Calculated properties

When InGaO3 II (with r2SCAN cell and atomic positions) is calculated with PBE0, the theoretical band-gap energy is 3.98 eV. As measured, InGaO3 (β-Ga2O3 type, C2/m) has a band gap of 3.3 eV (approximate).

We ran G0W0@r2SCAN on inverse perovskite lithium barium fluoride (with r2SCAN cell and atomic positions) and found that its theoretical band-gap energy is 10.87 eV. When it is measured, the optical gap is 10.08 eV (single crystal, VUV absorption edge).

When sulvanite copper niobium selenide (space group P-43m) (with r2SCAN cell and atomic positions) is calculated with DD-RSH-CAM with spin-orbit coupling, the theoretical band-gap energy is 2.56 eV. Measurements on it find a band gap of 2.13 eV (optical).

We ran G0W0@HSE06 on lanthanum oxytelluride (space group I4/mmm) (with r2SCAN cell and atomic positions) and found that its theoretical band-gap energy is 3.40 eV.

When CsCl-type CsBr (space group Pm-3m) (on the r2SCAN+rVV10 structure) is calculated with B3LYP, the theoretical band-gap energy is 6.15 eV. In the lab, it shows a band gap of 7.18 eV.

When Ag6Mo10O33 (space group P-1) is calculated with RPBE (remark: it relaxed far from the starting structure), the theoretical band-gap energy is 2.31 eV.

We ran PBE+D3 on monoclinic potassium chlorate and found that its theoretical band-gap energy is 5.37 eV. Experimentally, KClO3 (P21/m) has a band gap of 8.0 eV (reflection and photoemission yield spectra).

We ran G0W0@PBE on cesium holmium zinc telluride (CsHoZnTe3) (space group Cmcm) (at the r2SCAN+rVV10 geometry) (remark: 4f levels left out) and found that its theoretical band-gap energy is 2.49 eV. As measured, it has a band gap of 2.12 eV (approximate value).

We ran LAK on Sr2CaWO6 (space group P21/c) (on the r2SCAN structure) and found that its theoretical band-gap energy is 3.78 eV. In experiments on it, the band gap is 3.6 eV (powder, diffuse reflectance).

When K2Sn2S5 (space group C2/c) (on the r2SCAN+rVV10 structure) is calculated with TASK, the theoretical band-gap energy is 2.29 eV. When it is measured, the band gap is 2.36 eV (monoclinic).

When K3Cr2P3S12 (space group P21/c) is calculated with B3LYP (remark: it relaxed far from the starting structure), the theoretical band-gap energy is 3.32 eV.

We ran r2SCAN, corrected for spin-orbit coupling on Ba4Ga4SnSe12 (space group P-421c) and found that its theoretical band-gap energy is 1.79 eV. Experiment gives it a band gap of 2.16 eV (tetragonal).

We ran PBEsol-1/2 on scheelite-type calcium molybdate (space group I41/a) (with r2SCAN cell and atomic positions) and found that its theoretical band-gap energy is 4.69 eV. As measured, it has a band gap of 4.5 eV (tetragonal scheelite, single crystal, optical absorption).

When wittichenite (BiCu3S3) is calculated with PBE0, the theoretical band-gap energy is 2.45 eV. Measurements on it find an optical gap of 1.4 eV (direct forbidden Tauc fit, optical absorption).

We ran r2SCANh on wurtzite InN (space group P63mc) and found that its theoretical band-gap energy is 0.62 eV. Experimentally, InN (P63mc) has a band gap of 0.7 eV (300 K, direct).

We ran HSE on Rb2CuVS4 (space group Fddd) and found that its theoretical band-gap energy is 2.36 eV.

We ran B3LYP on EuCdGeS4 (space group Ama2) (with r2SCAN cell and atomic positions) and found that its theoretical band-gap energy is 2.23 eV. Experimentally, it has a band gap of 2.5 eV.